DFT results

When NaCoH4 in Imma is calculated with HSE, the calculated E<sub>gap</sub> is 0.9 eV.

When SiS<sub>2</sub> in R-3m is calculated with HSE, the calculated E<sub>gap</sub> is 1.9 eV.

We ran r²SCAN on Si<sub>3</sub>BN<sub>5</sub> in P-6 and found that its calculated E<sub>gap</sub> is 4.3 eV.

We ran HSE on NaAgSc<sub>2</sub>Se<sub>4</sub> in R-3m and found that its calculated E<sub>gap</sub> is 2.0 eV.

We ran r2SCAN+U+rVV10 on Ta<sub>2</sub>MoO<sub>7</sub> in P2<sub>1</sub>/c and found that its calculated E<sub>gap</sub> is 0.0 eV.

We ran HSE on chalcopyrite-type LiPN<sub>2</sub> and found that its calculated E<sub>gap</sub> is 5.1 eV.

We ran HSE on KGd4H3Br8 in Pmm2 and found that its calculated E<sub>gap</sub> is 1.1 eV.

We ran r²SCAN on BiVO<sub>4</sub> in C222<sub>1</sub> and found that its calculated E<sub>gap</sub> is 2.9 eV.

When GaO in P6<sub>3</sub>/mmc is calculated with r²SCAN, the calculated E<sub>gap</sub> is 1.6 eV.

When Ca<sub>2</sub>CuSnGeAs in P2<sub>1</sub>/m is calculated with r²SCAN, the calculated E<sub>gap</sub> is 0.0 eV.

When BiOF in Pbcm is calculated with HSE, the calculated E<sub>gap</sub> is 4.4 eV. Experiment gives BiOF (P4/nmm) a band gap of 3.93 eV (powder, diffuse reflectance).

We ran r2SCANh on Li8CaMg7P8 in F-43m and found that its calculated E<sub>gap</sub> is 2.4 eV.

When Ba<sub>4</sub>Nb<sub>4</sub>O<sub>11</sub> in P4/mmm is calculated with r²SCAN, the calculated E<sub>gap</sub> is 0.0 eV.

When MnTaNb<sub>2</sub>S<sub>6</sub> in P2<sub>1</sub> is calculated with r2SCAN+rVV10, the calculated E<sub>gap</sub> is 0.0 eV.

We ran HSE on BeO<sub>6</sub> in I-42d and found that its calculated E<sub>gap</sub> is 3.5 eV.

When CuGe12Si16P3 in P1 is calculated with HSE, the calculated E<sub>gap</sub> is 0.6 eV.

We ran HSE on CaMgMo2N4 in P21/m and found that its calculated E<sub>gap</sub> is 0.0 eV.

When Cr<sub>2</sub>Si<sub>5</sub>O<sub>12</sub> in P-1 is calculated with r2SCAN+U, the calculated E<sub>gap</sub> is 2.9 eV.

We ran HSE on Hf<sub>3</sub>SiO<sub>8</sub> in I-42m and found that its calculated E<sub>gap</sub> is 6.3 eV.

We ran HSE on CdFe<sub>2</sub>S<sub>4</sub> in P-3m1 and found that its calculated E<sub>gap</sub> is 1.3 eV.

We ran r²SCAN on Ge<sub>3</sub>MoN<sub>3</sub> in P-6m2 and found that its calculated E<sub>gap</sub> is 0.0 eV.

We ran HSE on Cd2InLi4S8V in P2 and found that its calculated E<sub>gap</sub> is 2.1 eV.

When LiSc<sub>4</sub>AlSe<sub>8</sub> in F-43m is calculated with G0W0 with spin-orbit coupling, the calculated E<sub>gap</sub> is 1.9 eV.

We ran r²SCAN on NbMn3Al9 in P63/mmc and found that its calculated E<sub>gap</sub> is 0.0 eV.